## Au [Fm3̄m], under uniaxial strain of +3% in the [001] direction, other dimensions fixed
GGA-PBEsol results
resistivity from phonons at 300 K (in the basal plane): 2.874 μΩ cm
resistivity from phonons at 300 K (along c): 2.928 μΩ cm
electron-phonon coupling constant λ: 0.197
electrons' mean free path at 300 K: 30.66 nm
experiment: unstrained Au (Fm-3m): resistivity 2.21 μΩ cm (at 293 K), electron–phonon coupling constant 0.13 (femtosecond pump-probe reflectivity); unstrained Au (fcc, Fm-3m): resistivity 2.22 μΩ cm

## CaAc₂O₄ [I4/mmm]
HSE results
theoretical smallest direct gap: 4.032 eV

## Ge₄TeSeS₄ [P1]
HSE results
remark: doubtful: it relaxed to a cell whose proportions differ from the given one's by over 8%
theoretical band gap: 2.52 eV

## Ag₂GaBSe₃S [P1]
r²SCAN results
volume: 21.0 Å³/atom

## W₂Ta₃ [C2/m]
HSE results
theoretical band gap: 0.00 eV

## Te [Pm3̄m], 4.5 GPa
GGA-PBEsol results
density of states within about 0.2 eV of the Fermi level: 0.515 states/eV per atom
mean Fermi velocity: 16.65 10⁵ m/s
Drude plasma energy (mean over directions): 11.40 eV
resistivity times mean free path, ρλ (mean over directions): 6.316 10⁻¹⁶ Ω m²

## Ca₆Si₂SO [C2/m]
HISS results
hole mass (harmonic mean over directions): 0.259 m_e

## CaSn2Te3 [P-3m1]
HSE results
theoretical smallest direct gap: 0.949 eV

## Cd₃Pt₄Cu [I4/mmm]
HSE results
density of states within about 0.2 eV of the Fermi level: 0.245 states/eV per atom

## ordered CdSe₀.₅S₀.₅ [P3m1], superlattice with 3/3 periodicity
GGA-PBEsol results
volume: 26.4 Å³/atom

## SrCa₂AgN [P4/mmm]
GGA-PBEsol results
formation energy: -0.53 eV/atom

## MgZn₂F₆ [P3̄1m], 12 GPa
GGA-PBEsol results
lowest optical phonon at the zone centre (negative if imaginary): 45.76 cm⁻¹
mean electronic relative permittivity: 2.439
long-wavelength refractive index (mean over directions): 1.562

## TiS₃ [Cmcm], (010) plane strained biaxially by +1.5%, remaining dimensions unchanged
r2SCAN+D3(BJ) results
energy relative to the unstrained cell: 4.192 meV/atom
mean in-plane stress, positive in tension: 2.313 GPa

## Cd6S5Se [R3m]
GGA-PBEsol results
bulk modulus: 60 GPa

## Ti₂Ge [I4/mcm]
DFT-LDA results
volume: 15.3 Å³/atom

## VCrPt4 [Pmmm], +1.5% uniaxial strain along [010]
SevenNet-l3i5 (machine-learned potential) results
energy relative to the unstrained cell: 0.619 meV/atom
uniaxial stress, positive in tension: 0.936 GPa